DFT results

[DFT-r2SCAN] BaGe2Si2 in P-3m1: phonon contribution to the basal-plane electrical resistivity at room temperature = 19.67 μΩ·cm, ρ_c (phonon-limited, 300 K) = 51.16 μΩ·cm, electron-phonon interaction constant lambda = 0.372, electron mean free path (EMFP) at room temperature = 10.61 nm
[DFT-r2SCAN] Al3 Ba1 Zn2 in P6/mmm, No. 191: phonon contribution to the basal-plane electrical resistivity at room temperature = 14.76 μΩ·cm, ρ_c (phonon-limited, 300 K) = 13.14 μΩ·cm, electron-phonon interaction constant lambda = 0.475, electron mean free path (EMFP) at room temperature = 9.820 nm
[DFT-r2SCAN] Ag2 Rh1 Zn4 in I4/mmm, No. 139: phonon contribution to the basal-plane electrical resistivity at room temperature = 32.47 μΩ·cm, ρ_c (phonon-limited, 300 K) = 12.36 μΩ·cm, electron-phonon interaction constant lambda = 0.367, electron mean free path (EMFP) at room temperature = 9.834 nm
[DFT-PBEsol] Cs in R-3m: phonon contribution to the basal-plane electrical resistivity at room temperature = 24.40 μΩ·cm, ρ_c (phonon-limited, 300 K) = 23.56 μΩ·cm, electron-phonon interaction constant lambda = 0.169, electron mean free path (EMFP) at room temperature = 12.88 nm [expt.: Cs (Im-3m): resistivity = 20 μΩ cm (DC); Cs (bcc, Im-3m): resistivity = 21 μΩ cm (293 K)]
[DFT-PBEsol] rock-salt ZrN in Fm3̄m, No. 225, +2.4% uniaxial strain along [001]: phonon contribution to the basal-plane electrical resistivity at room temperature = 11.31 μΩ·cm, ρ_c (phonon-limited, 300 K) = 15.06 μΩ·cm, electron-phonon interaction constant lambda = 0.736, electron mean free path (EMFP) at room temperature = 5.577 nm [expt.: unstrained ZrN (Fm-3m): electron–phonon coupling constant = 0.6266 (by McMillan's formula); unstrained ZrN (NaCl type, Fm-3m): resistivity = 13.6 μΩ cm (298 K); unstrained ZrN (fcc, Fm-3m): resistivity = 21 μΩ cm]
[DFT-r2SCAN] Ba1 Cu2 Ge2 Sc1 in P3̄m1, No. 164: phonon contribution to the basal-plane electrical resistivity at room temperature = 25.40 μΩ·cm, ρ_c (phonon-limited, 300 K) = 59.66 μΩ·cm, electron-phonon interaction constant lambda = 0.292, electron mean free path (EMFP) at room temperature = 10.07 nm
[DFT-PBEsol] Sc2Si in P4/nmm: phonon contribution to the basal-plane electrical resistivity at room temperature = 56.24 μΩ·cm, ρ_c (phonon-limited, 300 K) = 67.38 μΩ·cm, electron-phonon interaction constant lambda = 0.317, electron mean free path (EMFP) at room temperature = 3.544 nm
[DFT-r2SCAN] Nb1 Ta4 W1 in P4/mmm, No. 123: phonon contribution to the basal-plane electrical resistivity at room temperature = 13.09 μΩ·cm, ρ_c (phonon-limited, 300 K) = 25.59 μΩ·cm, electron-phonon interaction constant lambda = 0.774, electron mean free path (EMFP) at room temperature = 4.210 nm